{"compound": "CrB-type ScSi", "system": "ε_biax = +1% in the (100) plane", "method": "mBEEF", "density of states within about 0.2 eV of the Fermi level [states/eV per atom]": 0.500, "mean Fermi velocity [10⁵ m/s]": 4.468, "energy relative to the unstrained cell [meV/atom]": 1.653, "mean in-plane stress, positive in tension [GPa]": 1.851}
{"compound": "tetragonal spinel V₂ZnO₄", "method": "GGA-PBEsol", "lattice constant a [Å]": 5.848, "lattice constant c [Å]": 8.394, "density [g/cm³]": 5.350, "mean distance to the nearest neighbour [Å]": 1.953, "shortest distance from V to its first shell of neighbours [Å]": 1.994, "longest distance from V to its first shell of neighbours [Å]": 2.019, "lab value": "a = 5.953, c = 8.374 Å (1.8 K, neutron powder diffraction); V2ZnO4 (Fd-3m): density = 5100 kg/m³"}
{"compound": "hexagonal Au₂Sr", "space_group": "#191", "method": "PET-OMat-S (machine-learned potential)", "elastic constant C44 [GPa]": 15.86, "Poisson's ratio (Hill average)": 0.359, "longitudinal speed of sound in a polycrystal [km/s]": 2.534, "transverse speed of sound in a polycrystal [km/s]": 1.190, "elastic Debye temperature [K]": 133.8}
{"compound": "orthorhombic AlLa₂", "space_group": "#62", "method": "r²SCAN", "density [g/cm³]": 5.486, "mean distance to the nearest neighbour [Å]": 3.213, "lattice constant a [Å]": 6.880, "lattice constant b [Å]": 5.383, "lattice constant c [Å]": 9.964, "mean distance from the Al site to its 7 nearest neighbours [Å]": 3.269}